DFT results

DFT-LDA predicts that rhombohedral FeLi2N6Os (R-3, No. 148) (at 4 gigapascals) has a magnetic moment per atom of 0.00 μB per atom.
Experimentally, FeRh (Pm-3m) has a saturation moment per atom of 1.85 μB (CsCl-type, polycrystal, 52.0 at.% Rh; high-temperature ferromagnetic phase, extrapolated to 0 K, magnetization). DFT (PBE) gives B2 FeRh (Pm-3m) a magnetic moment per atom of 2.12 μB per atom.
DFT-LDA gives a 2D sheet of NiO (-0.75% equibiaxial in-plane strain) a magnetic moment per atom of 0.49 μB per atom.
AM05 gives monoclinic AgCrS2 (C2/m, No. 12) (under biaxial strain of +1.2% in the (001) plane) a magnetic moment per atom of 0.00 μB per atom.
As measured, LiCoPO4 (Pnma) has a saturation moment per atom of 0.5143 μB (olivine, orthorhombic, along b, pulsed-field magnetization). PBE+U gives LiCoPO4 (Pnma) a magnetic moment per atom of 0.00 μB per atom.
DFT-LDA predicts that orthorhombic CoNiPt2 (Pmmm, No. 47) has a magnetic moment per atom of 0.75 μB per atom.
DFT (PBEsol) gives trigonal C3Cr2Nb2Si (P3m1, No. 156) (remark: doubtful) a magnetic moment per atom of 0.17 μB per atom.
DFT (r2SCAN) gives a 2D sheet of Cl2Co (+3.6% equibiaxial in-plane strain) a magnetic moment per atom of 1.00 μB per atom.
DFT-LDA predicts that orthorhombic ordered Hf0.5Ti0.5NbO4 (Cmm2, No. 35) (uniaxial [001] strain of -1.5%) has a magnetic moment per atom of 0.00 μB per atom.
DFT (PBEsol) predicts that rhombohedral Au3Co3O8 (R32, No. 155) has a magnetic moment per atom of 0.32 μB per atom.
DFT (PBEsol) predicts that Eu2CdZn (P4/mmm) (at 3 GPa) has a magnetic moment per atom of 3.49 μB per atom.
PBE+D3(BJ) gives hexagonal CuS3Sc2Se (P-6m2, No. 187) (uniaxial [11-20] strain of +1.5%) a magnetic moment per atom of 0.05 μB per atom.
DFT (r2SCAN) predicts that VC (P-6m2) (+2% biaxial strain in the (0001) plane) has a magnetic moment per atom of 0.42 μB per atom.
DFT-LDA gives Co4Pt3Pd (Pmmm) (at 12 GPa) a magnetic moment per atom of 1.02 μB per atom.
DFT (r2SCAN) gives trigonal CrNiSe2 (P-3m1, No. 164) (at 2.5 gigapascals) a magnetic moment per atom of 0.50 μB per atom.
r2SCANh predicts that monoclinic La2NiO6Sn (P21/c, No. 14) (+1.5% biaxial strain parallel to (001), zero out-of-plane strain) has a magnetic moment per atom of 0.20 μB per atom.
DFT-LDA gives lepidocrocite (FeHO2) (Cmcm, No. 63) (at 10 gigapascals) (remark: not the ground state) a magnetic moment per atom of 1.06 μB per atom.
DFT (PBE) predicts that a 2D sheet of Br6GdY has a magnetic moment per atom of 0.88 μB per atom.
DFT-LDA predicts that hexagonal S2Se2VW (P-6m2, No. 187) has a magnetic moment per atom of 0.10 μB per atom.
vdW-DF-cx predicts that cubic Co2MnTi (Fm-3m, No. 225) has a magnetic moment per atom of 1.21 μB per atom.
DFT (PBE) gives orthorhombic Co2Fe3Ni (Cmmm, No. 65) (under biaxial strain of +1% in the (001) plane) a magnetic moment per atom of 2.07 μB per atom.
DFT (PBEsol) predicts that LiV2O4 (Fd-3m) (+1.5% biaxial strain in the (001) plane, other dimensions held) has a magnetic moment per atom of 0.40 μB per atom.
DFT (PBE) predicts that Co4Cu3Al7 (P3m1) has a magnetic moment per atom of 0.23 μB per atom.
HSEsol predicts that triclinic CuF6Pb (P-1, No. 2) (shear strain of +2.25% between the [001] and [100] directions) has a magnetic moment per atom of 0.12 μB per atom.